## C8H18N2Te4 (C2/m)
r2SCAN+D3(BJ) results
unit-cell parameter a: 15.97 Å
c-axis length: 7.414 Å
mass density: 2.451 g/cm³
nearest-neighbor distance averaged over all atoms: 1.229 Å
angle between the a and c axes of the conventional cell: 93.41 °
min. C–1NN distance: 1.089 Å

## ScMnPt2 (No. 123), -1.2% isotropic strain within the (001) plane
PBEsol results
unit-cell parameter a: 4.013 Å
c-axis length: 3.768 Å
mass density: 13.41 g/cm³
nearest-neighbor distance averaged over all atoms: 2.752 Å
min. Mn–1NN distance: 2.752 Å
maximum first-shell Mn–neighbour separation r_max: 2.837 Å

## Cr2Ir (No. 63), +1.5% isotropic strain within the (001) plane
r2SCAN results
unit-cell parameter a: 2.709 Å
unit-cell parameter b: 13.97 Å
c-axis length: 4.041 Å
mass density: 12.87 g/cm³
nearest-neighbor distance averaged over all atoms: 2.503 Å
min. Cr–1NN distance: 2.451 Å

## C20H16Br2 (No. 2), +1.6% isotropic strain within the (001) plane
HSE06+D3 results
unit-cell parameter a: 4.530 Å
unit-cell parameter b: 7.599 Å
c-axis length: 12.35 Å
mass density: 1.670 g/cm³
nearest-neighbor distance averaged over all atoms: 1.180 Å
min. H–1NN distance: 1.082 Å

## potassium tetrachloroaurate (No. 14), +0.8% strain applied along the [010] axis
r2SCAN results
unit-cell parameter a: 8.702 Å
unit-cell parameter b: 6.437 Å
c-axis length: 12.21 Å
mass density: 3.689 g/cm³
nearest-neighbor distance averaged over all atoms: 2.447 Å
min. K–1NN distance: 3.177 Å
experiment: KAuCl4 (P21/c): a = 8.619, b = 6.35, c = 12.169 Å (178 K, X-ray diffraction, on the paper's own axes); unstrained KAuCl4 (monoclinic, P21/c): density 3.75 g/cm³

## TaMn2S6 (No. 12), NSP calculation
r2SCAN+D3(BJ) results
unit-cell parameter a: 12.67 Å
unit-cell parameter b: 3.251 Å
c-axis length: 7.670 Å
mass density: 5.338 g/cm³
nearest-neighbor distance averaged over all atoms: 2.264 Å

## CoGaAl (No. 131)
r2SCAN results
unit-cell parameter a: 4.079 Å
c-axis length: 5.237 Å
mass density: 5.934 g/cm³
nearest-neighbor distance averaged over all atoms: 2.423 Å
min. Co–1NN distance: 2.423 Å
maximum first-shell Co–neighbour separation r_max: 2.618 Å

## HfCoGe (No. 62), +1.5% strain applied along the [010] axis
r2SCAN results
unit-cell parameter a: 6.425 Å
unit-cell parameter b: 3.946 Å
c-axis length: 7.080 Å
mass density: 11.47 g/cm³
nearest-neighbor distance averaged over all atoms: 2.499 Å
min. Hf–1NN distance: 2.725 Å

## ZrMoSi (No. 62), -2% isotropic strain within the (100) plane
r2SCAN results
unit-cell parameter a: 7.105 Å
unit-cell parameter b: 3.455 Å
c-axis length: 8.055 Å
mass density: 7.232 g/cm³
nearest-neighbor distance averaged over all atoms: 2.576 Å
min. Zr–1NN distance: 2.743 Å

## A15 V3Pt (No. 223), 3 GPa
r2SCAN results
unit-cell parameter a: 4.768 Å
mass density: 10.66 g/cm³
nearest-neighbor distance averaged over all atoms: 2.454 Å
min. Pt–1NN distance: 2.666 Å
maximum first-shell Pt–neighbour separation r_max: 2.666 Å
relative volume variation: -1.235 %
experiment: V3Pt (A15, Pm-3n) at ambient pressure: a = 4.817 Å

## Ba4PbSeI2 (No. 10)
r2SCAN results
unit-cell parameter a: 8.521 Å
unit-cell parameter b: 5.005 Å
c-axis length: 8.838 Å
mass density: 5.085 g/cm³
nearest-neighbor distance averaged over all atoms: 3.449 Å
angle between the a and c axes of the conventional cell: 109.3 °

## Cu9In4 (No. 215), 7.5 GPa
PBEsol results
unit-cell parameter a: 8.890 Å
mass density: 9.748 g/cm³
nearest-neighbor distance averaged over all atoms: 2.506 Å
min. Cu–1NN distance: 2.439 Å
maximum first-shell Cu–neighbour separation r_max: 3.159 Å
relative volume variation: -5.102 %
experiment: Cu9In4 (cubic, P-43m) at ambient pressure: a = 9.097 Å